First-principles data

According to DFT (r2SCAN), SrGa2Ge2 (P-3m1) has an avg. Bader charge (Sr) of 1.38 e, an avg. Bader charge (Ga) of 0.30 e and an avg. Bader charge (Ge) of -0.99 e.
According to DFT (r2SCAN), Ba2GaSi (Amm2) has a barium 5p occupation number per atom of 6.0, an occupied Ba 5p band centre relative to EF of -14.00 eV, a gallium 4s occupation number per atom of 1.4, an occupied Ga 4s band centre relative to EF of -5.86 eV, a gallium 4p occupation number per atom of 2.8 and an occupied Ga 4p band centre relative to EF of -1.86 eV.
At the DFT (r2SCAN) level, ZrCo4Al8 (I4/mmm) shows a heat of formation of -0.47 eV per atom.
At the r²SCAN shifted to the HSE06 gap level, Sr6La3Cu3Ti3O20 (Cm) shows a computed optical absorption onset relative to Eg of 0.20 eV, a direct absorption onset at α = 10 μm⁻¹ of 1.90 eV, an α_dir(589 nm) of 9.5 per μm and a η_max of an ideal 0.5 μm thick solar cell (direct transitions only) of 22.9 %.
At the r²SCAN+rVV10 level, C8H9NS (P21/c) shows an electron density-of-states effective mass of 11 mₑ, an effective conduction band density of states (300 K) of 9.8e+20 cm⁻³, an energy difference between the first and second conduction bands of 0.00 eV, a mh* of 6.5 mₑ, a mh* (DOS) of 7.0 mₑ and a VB effective density of states at 300 K of 4.7e+20 cm⁻³.
According to DFT (r2SCAN), Y2Sc5Zr (Pbam) has a resistivity–mean free path product along the worst axis of 36.3 ×10⁻¹⁶ Ω m².
According to r²SCAN+rVV10, LaSn2Sb2 (Cmcm) has an average atomic basin volume of lanthanum from Bader analysis of 23.5 Å^3, an average atomic basin volume of tin from Bader analysis of 28.6 Å^3 and an average atomic basin volume of antimony from Bader analysis of 33.6 Å^3.
At the DFT (r2SCAN) level, Ca2CuFeO3Se (P4/nmm) shows a largest spin magnetic moment in an atom-centered sphere of 3.60 Bohr magnetons. Experimentally, Ca2CuFeO3Se (P-42m) has an ordered moment of 4.02 μB (for Fe, 8 K, neutron powder diffraction).